DFT results

Within LAK, TiCr2Mn (F-43m) is found to have a volume of 13 Å³/atom.
CaAg3Ga2 (Cmmm, orthorhombic) ((001) in-plane biaxial strain of +2%) was studied in MACE-MPA-0 (machine-learned potential), where its volume equals 21 Å³/atom.
Within r2SCAN+D3(BJ), InSb3SeTe5 (Pm, monoclinic) is found to have a volume of 32 Å³/atom.
Within SevenNet-l3i5 (machine-learned potential), Ge4SSeTe2 (R3m) (at 3 GPa) is found to have a volume of 23 Å³/atom.
Hg2Mg4S3Se3 (P3m1, trigonal) was studied in DFT-PBEsol, where its volume equals 25 Å³/atom.
Within SevenNet-l3i5 (machine-learned potential), Rb2MgCdF6 (Fm-3m) is found to have a volume of 16 Å³/atom.
spinel cadmium indate (Fd-3m, cubic) (-0.5% [001] uniaxial strain) was studied in DFT-r2SCAN, where its volume equals 14 Å³/atom. In experiments on unstrained CdIn2O4 (Fd-3m), the volume is 13.75 Å³/atom (diffraction).
Li3RhO4 (Cmmm, orthorhombic) was studied in SevenNet-l3i5 (machine-learned potential) (remark: not the ground state), where its volume equals 9 Å³/atom.
Within r2SCAN+rVV10, Pb5SnS2Te4 (Pm) (-1.2% biaxial strain in the (100) plane) is found to have a volume of 31 Å³/atom.
Within DFT-HSE06, NaSbSe3 (C2/m) is found to have a volume of 31 Å³/atom.
TiVMoTe6 (Cm, monoclinic) was studied in vdW-DF-C09, where its volume equals 25 Å³/atom.
SnPbSeTe (P63mc) was studied in DFT (LDA), where its volume equals 35 Å³/atom.
MgZrIrAl (F-43m, cubic) was studied in DFT-r2SCAN, where its volume equals 17 Å³/atom.
Within r2SCAN+D3(BJ), In2Ga2PSb3 (Cm, monoclinic) (at a pressure of 1.5 GPa) is found to have a volume of 28 Å³/atom.
Na2ZnSiS2Se2 (Fmm2, orthorhombic) ((010) in-plane biaxial strain of +2.4%) was studied in DFT (LDA), where its volume equals 24 Å³/atom.
Within DFT (LDA), rutile germanium dioxide (P42/mnm, tetragonal) ((110) in-plane biaxial strain of -2.25%) is found to have a volume of 9 Å³/atom. Measurements on unstrained GeO2 (P42/mnm) find a volume of 9.23 Å³/atom (diffraction).
Within DFT (LDA), Ti2W3C2N3 (P-6m2, hexagonal) is found to have a volume of 10 Å³/atom.
Within PET-OMat-S (machine-learned potential), WO3 (tungsten trioxide) (P-421m, tetragonal) ((100) in-plane biaxial strain of -0.75%) (remark: doubtful) is found to have a volume of 14 Å³/atom. In experiments on unstrained WO3 (P21/c), the volume is 13.24 Å³/atom (diffraction).
Within PET-OMAD-S+D3(BJ) (machine-learned potential), Mg2TeSe (P4/mmm) (3 + 3 superlattice) is found to have a volume of 22 Å³/atom.
MgTiCu2Ga2 (P-3m1) was studied in r2SCAN+D3(BJ)-ATM+SOC, where its volume equals 15 Å³/atom.
Within rev-vdW-DF2, Cs3Au3P2 (R-3m, rhombohedral) is found to have a volume of 32 Å³/atom.
Within SevenNet-0 (machine-learned potential), La4Ga2Al (R-3m, rhombohedral) is found to have a volume of 31 Å³/atom.
M-yttrium tantalate (C2/c, monoclinic) (+2% [100] uniaxial strain) was studied in DFT-HSE06, where its volume equals 12 Å³/atom. In experiments on unstrained YTaO4 (P2/c), the volume is 12.22 Å³/atom (diffraction).
MgCdGe2As4 (I-4, tetragonal) (at a pressure of 3 GPa) was studied in DFT-r2SCAN, where its volume equals 24 Å³/atom.
La2CrMoO8 (C2, monoclinic) (+1% [001] uniaxial strain) was studied in DFT-r2SCAN, where its volume equals 14 Å³/atom.
AlAsGeSe (P3m1, trigonal) was studied in PBEsol+D3(BJ), where its volume equals 23 Å³/atom.
Within SOGGA, Ta2Ti3Mn (R-3m) is found to have a volume of 15 Å³/atom.
Within DFT-HSE06, SnGe12Si3 (P3m1, trigonal) is found to have a volume of 23 Å³/atom.
Within MACE-MPA-0+D3(BJ) (machine-learned potential), SrKTlO2 (C2/m, monoclinic) is found to have a volume of 21 Å³/atom.
Within DFT-PBEsol, PtTiCu2 (Cmmm, orthorhombic) is found to have a volume of 13 Å³/atom.
RuRh3 (I4/mmm, tetragonal) was studied in DFT-HSE06, where its volume equals 13 Å³/atom.
Within DFT-PBEsol, Ta2WNi (P4/mmm, tetragonal) is found to have a volume of 15 Å³/atom.